Simulation summary

NiPtSn (P6₃/mmc), (0001) face by DFT (r2SCAN) → H adsorption energy (r2SCAN) 0.05 eV
Mg₈TcCd₈Sn₁₅As₃₂ (P4̄) by r²SCAN+rVV10 → formation energy per atom -0.27 eV per atom
Zr2Mo3C5 (P-6m2), (20-21) surface by DFT (LDA) → surface energy per unit area 3.14 J m-2
Ga₁₅BiSb₁₆ (I4̄3m) by r²SCAN+rVV10 → total magnetic moment per atom 0.00 Bohr magnetons per atom
Sr5Nb2O10 (C2) by r²SCAN+rVV10 → formation energy per atom -3.19 eV per atom
beta-boron oxide (Cmc2₁), (010) face by DFT (r2SCAN) → ionization potential (IP) 8.26 eV
KIrTe3 (P21/m) by r²SCAN+rVV10 → formation energy per atom -0.50 eV per atom
Zr₄NbMoC₂N₂ (Pmma) by DFT (r2SCAN) → shear modulus G 149 GPa, Young's modulus E 368 GPa
Cu10Al10Te3S17 (Pm) by SCAN → volume 19.4 Å³ per atom
TiWFe₄Al₂ (P4/mmm), (101) face, spin-restricted by DFT (r2SCAN) → surface energy per unit area 3.78 J m-2
NiZn₂ (Cmm2) by DFT (r2SCAN) → formation energy per atom -0.18 eV per atom
ScSnS₂Br (Pnma) by r²SCAN+rVV10 → shear modulus G 21 GPa, Young's modulus E 53 GPa
Ba₃SnO₅ (P4/mmm) by DFT (r2SCAN) → mass density 6.37 g/cm³, energy above the convex hull of competing phases 10 meV atom⁻¹, crystal binding energy relative to isolated atoms 5.25 eV per atom
YAg₄SnSb₂Te₈ (C2/m), (001) face, slab: large by BEEF-vdW, on RPBE's structures → energy of adsorption Ead of hydrogen at the BEEF-vdW level 0.22 eV, CO adsorption energy (BEEF-vdW) -0.55 eV, BEEF-vdW adsorption energy difference E_ads(H) − E_ads(CO) 0.77 eV
Cs₂CaHgF₆ (Fm3̄m), (100) face by r²SCAN+rVV10 → surface energy per unit area 0.49 J m-2
Ca₂Pd₅O₁₂ (P1̄), helium at an interstitial site by DFT (r2SCAN) (remark: in a cell of 19 atoms) → Eb of one added He atom -0.30 eV, excess volume of the cell with one added He atom over the pristine cell 3.6 Å^3
K₂BiNbO₆ (Fm3̄m) by DFT (r2SCAN) → formation energy per atom -2.01 eV per atom
Y₂Si₃O₃N₄ (P4̄2₁m) by PBEsol ΔSCF, scaled to measurement → estimated lowest 4f→5d absorption energy of Ce³⁺ 2.84 eV
ZnBeSnSiN₄ (Pc) by hybrid DFT (HSE06) → calculated E_gap 3.61 eV
Hg4Ti6Ta4O25 (P-1) by r²SCAN+U (remark: the crystal is unstable) → decomposition energy per O₂ released 1.29 eV per molecule
Tc₃NiPd₂ (P6₃/mmc) by DFT (r2SCAN) → formation energy per atom -0.01 eV per atom
Ca₂TaVO₆ (P2₁/c) by hybrid DFT (HSE06) → formation energy per atom -3.09 eV per atom
tricopper antimonide (P6₃/mmc) by DFT (r2SCAN) → volume 14.6 Å³ per atom
Ba₂NiIrO₆ (P3m1) by r²SCAN+U → formation energy per atom -1.98 eV per atom
Sm₃Ni₃Sb₄ (I4̄3d), (110) face, spin-restricted by DFT (r2SCAN) → surface energy per unit area 1.05 J m-2
Ca₂ThN₂ (R3̄m) by r²SCAN+rVV10 → mean specific surface energy of the Wulff polyhedron 0.83 J m-2, particle flatness (Wulff model) 1.22, elongation of the equilibrium morphology 1, energy of formation of a 5 nm nanocrystal -1.149 eV per atom
RbInO₂ (Pbca) by hybrid DFT (HSE06) → calculated minimum direct band gap 3.35 eV, mass density 4.90 g/cm³
LaBi₂O₄I (P4/mmm) by hybrid DFT (HSE06) → calculated minimum direct band gap 2.42 eV
Cd₂BeTe₃ (Cmc2₁), carriers: holes by HSE06 with spin-orbit coupling where it matters, averaged at 300 K, over all directions → average effective mass of holes with the HSE06 hybrid functional 0.48 m_e
Y₂Pd (Fd3̄m), spin-restricted by DFT (r2SCAN) → mass density 6.26 g/cm³, crystal binding energy relative to isolated atoms 4.70 eV per atom, DOS(EF) 0.837 per eV per atom
GdLuAl2O6 (Pmn21) by DFT (r2SCAN) → calculated E_gap 5.09 eV
Rb3Ca2NbO6 (C2/m) by HSEsol → calculated E_gap 4.98 eV